| crystal | symmetry | case | experimental value | method | remark | result |
|---|---|---|---|---|---|---|
| tetragonal Al1 In1 P2 | P-4m2 | +3% uniaxial deformation along [001] | Al1 In1 P2 (alloy, F-43m): refractive index = 2.9251 (film, at 1735.21 nm, spectroscopic ellipsometry at 1.735 µm) | PBEsol | - | lowest zone-centre optic mode frequency (negative when imaginary) 98.04 cm⁻¹; average ε_∞ 9.642; n_avg (long-wavelength limit, mean over directions) 3.105 |
| tetragonal Fe1 Lu2 O4 | I4/mmm | in the unit cell of La₂FeO₄ | - | PBEsol | - | DOS near E_F (about ±0.2 eV) 0.314 states/eV per atom; spin polarization near the Fermi level -43.98 %; max. atomic spin moment m_s 2.764 Bohr magnetons |
| monoclinic Cd1 Pb3 Se1 Te3 | Cm | (001)-plane biaxial strain: +1% | - | HSE06 | - | calculated E_g (direct) 1.278 eV |
| orthorhombic Ir3 Ta1 | Pmmn | - | - | PBEsol | - | aggregate shear-wave velocity V_S 3.045 km/s; Debye temperature (elastic) 411.4 K |
| anorpiment (As2S3) | P-1 | at 0.5 GPa | As2S3 (P-1) at ambient pressure: volume = 24.42 Å³/atom (diffraction) | rev-vdW-DF2 | - | V/N 24 Å3/atom |
| triclinic C₂₈H₁₄F₂N₄ | P-1 | - | - | HSE06+D3(BJ) | - | calculated E_g (direct) 0.453 eV |
| orthorhombic Co1 Pd5 | Cmmm | at 7.5 GPa | - | r2SCAN | - | longest Co–X distance (X = first-shell neighbor) 2.699 Å; volume change -3.639 % |
| cubic perovskite KMnCl₃ | - | under biaxial strain of -3% in the (111) plane, other dimensions fixed | - | HSE06 | doubtful: two programs disagree under PBEsol | elastic strain energy 12.29 meV per atom |
| monoclinic HfO2 | P21/c | +1.5% shear strain between [010] and [001] | - | HSE06 | - | avg. NN distance r_NN 2.064 Å; smallest first-neighbour distance of oxygen 2.028 Å; longest O–X distance (X = first-shell neighbor) 2.249 Å |
| MgBe3S3Se | Pmm2 | on the lattice of CdBe3S3Se | - | PBEsol | - | bulk modulus B_0 73 GPa |
| triclinic C₆H₂₈N₆S₆Pb₂ | P-1 | - | - | PBEsol | - | ε_s 6 |
| Mn6PtAl | Pm-3 | - | - | MACE-MPA-0 (machine-learned potential) | - | aggregate compressional wave velocity V_P 4.756 km/s; aggregate shear-wave velocity V_S 2.764 km/s; Debye temperature (elastic) 392.1 K |
| Mg3ZnHg2S4Se2 | P1 | - | - | evGW0@r2SCAN | - | calculated energy band gap 2.9 eV |
| rhombohedral Ir2 Li1 Na1 O6 | R3 | - | - | MACE-MPA-0 (machine-learned potential) | without LO-TO splitting | highest-frequency Γ mode without LO–TO splitting 635 cm⁻¹ |
| tetragonal Au6 Sb1 Ta1 | P4/mmm | - | - | MACE-MPA-0 (machine-learned potential) | - | bulk modulus B_0 118 GPa |
| cubic Co2 Pb1 V1 | Fm-3m | - | - | PBEsol | - | magnetic moment 0.7 μB per atom |
| monoclinic O7 Y5 | C2/m | +3% uniaxial deformation along [010] | - | r2SCAN | - | longest Y–X distance (X = first-shell neighbor) 2.556 Å; mean strain normal to the load axis -0.659 % |
| monoclinic In5 La2 Zn3 | C2 | - | - | r2SCAN | - | V/N 24 Å3/atom |
| monoclinic Al5 Co6 Ga3 | Pm | Pm configuration, 58% heteroatomic pairs | - | HSE06 | - | DOS near E_F (about ±0.4 eV) 0.459 states/eV per atom |
| orthorhombic Ge1 Mg1 O3 | Pbca | (001)-plane biaxial strain: -0.75% | unstrained Ge1 Mg1 O3 (C2/c): volume = 10.88 Å³/atom (293 K, diffraction) | HSE06 | - | V/N 11 Å3/atom |
| rhombohedral Al3 Cd2 Rh1 | R-3m | at 10 GPa | - | PET-OMat-S (machine-learned potential) | - | bulk modulus B_0 138 GPa |
| tetragonal Rh1 W5 | P4/mmm | - | - | LDA (VWN) | - | DOS near E_F (about ±0.2 eV) 1.056 states/eV per atom |
| triclinic Ge20 H46 N2 O2 Zn2 | P-1 | - | - | DD-PBE0 | - | calculated energy band gap 4.9 eV |
| orthorhombic As1 K2 Li4 Sb1 | Pmm2 | - | - | PBEsol | - | absorption edge at α = 10 μm⁻¹ 2.103 eV; reflectivity R(λ = 589 nm) 32.38 %; real part of the complex refractive index at 589 nm 3.574; extinction coefficient at 589 nm 0.471; real part of the complex refractive index at 193 nm 0.831; extinction coefficient at 193 nm 1.447 |